DFT results

- ZrNbGa in P63/mmc: r2SCAN formation energy -0.45 eV/atom
- TiVS₃ in P2₁/m: r2SCAN shear elastic modulus 47 GPa, Young's modulus E 115 GPa
- Li₄Ni₃Ti₃Sb₂O₁₆ in C2/m: r²SCAN+U formation energy -2.23 eV/atom
- CoAl3O6 in R3: HSE06 formation energy -2.68 eV/atom
- Ni₇AlAs₂ in I4/mmm, (103)-oriented surface, spin-paired calculation: r2SCAN surface energy 1.58 J/m²
- La₃CuSiS₇ in P6₃: AMSET (on r²SCAN's bands) electron mobility μn in the solar cell 10.6 cm2/V·s, hole drift mobility in the PV cell 2.2 cm2/V·s
- SrMn₄O₈ in P2₁/c: r2SCAN compression modulus 89 GPa
- HfTa2B6 in P6/mmm, (10-13) surface: r2SCAN work function φ 4.37 eV
- WRu2Zn in Fm-3m, (210) surface: r2SCAN work function φ 4.36 eV
- johannsenite (CaMnSi₂O₆): HSE06 net spin moment 0.00 μB/atom
- LuMnSi in Pnma: r2SCAN atomic volume 17.9 Å³/atom [expt.: volume = 17.65 Å³/atom (diffraction)]
- PrSn₂ in Cmmm: r²SCAN+rVV10 shear elastic modulus 32.2 GPa, Young's modulus E 82 GPa
- ullmannite-type IrSbSe: a photovoltaic cell's simulation (drift-diffusion, with HSE06's gap and AMSET on r²SCAN's bands) PCE under solar illumination 12.3 %, FF (solar illumination) 82 %, short-circuit current per unit incident power under solar illumination 144 mA/W, open-circuit voltage under solar illumination 1.04 V
- Zr₃Co₈Cu in R3m, spin-paired calculation: r2SCAN compression modulus 206 GPa
- A15 V3Si in Pm-3n, (211) surface: r2SCAN surface energy 2.49 J/m²
- Ti₃ZnN in Pm3̄m: the RPA on formation and cohesion (on r²SCAN's orbitals) cohesive energy E_coh from ACFDT-RPA 4.82 eV/atom
- murdochite-type Mg₆MnO₈: r²SCAN, for its lowest face surface formation energy per unit area 1.14 J/m²
- AuGaI₄ in I4̄: optB86b-vdW mass density 5.75 g/cm3, E_compound − E_competing phases 26 meV/atom
- wurtzite MgTe in P6₃mc: derived from the RPA on a second structure type (on r²SCAN's orbitals) absolute RPA energy difference from the rock-salt structure 50 meV/atom
- TbFe₂Al in P3̄m1: r2SCAN atomic volume 16.9 Å³/atom
- Ac₂Ge₂Te in Cmmm: r²SCAN+rVV10 formation energy -1.12 eV/atom
- Cs2Ca3I8 in C2/m: HSE06 calculated VBM–CBM gap 4.97 eV
- CaTb3Mn4O12 in Pm, (121) surface: r2SCAN surface energy 1.28 J/m²
- wurtzite LiBr: r2SCAN atomic volume 25.0 Å³/atom [expt.: LiBr (Fm-3m): volume = 20.81 Å³/atom (diffraction)]
- γ-Ti₃O₅: r2SCAN net spin moment 0.25 μB/atom
- Mg₂Pt in I4/mcm: r2SCAN shear elastic modulus 43 GPa, Young's modulus E 109 GPa
- quaternary Heusler VFeCoAl: r2SCAN (remark: not an altermagnet) current spin polarization along the optimal direction 0.00 %, maximum altermagnetic spin splitting 0.00 eV, average AM spin splitting 0.000 eV
- kagome Fe3Sn2 in R-3m: r²SCAN+DMFT at 600 K with a fixed double counting relative DMFT spectral weight of the magnetic ions at the poorer gap edge (taken as 0 for no gap or a gap set by a wide band) 0.00 %
- TlTmTe₂ in R3̄m: HSE06+D3 (remark: 4f levels left out) calculated VBM–CBM gap 0.72 eV
- Mg2SnN in P63/mmc: the RPA on formation and cohesion (on r²SCAN's orbitals) cohesive energy E_coh from ACFDT-RPA 3.28 eV/atom
- K₂AgF₄ in Cmce: r2SCAN mass density 3.54 g/cm3, E_compound − E_competing phases 20 meV/atom, crystal binding energy relative to isolated atoms 3.43 eV/atom
- Hf₃GeC₂ in P6₃/mmc: r2SCAN mass density 11.87 g/cm3, E_compound − E_competing phases -8 meV/atom, crystal binding energy relative to isolated atoms 7.35 eV/atom, Fermi-level density of states 0.25 per eV per atom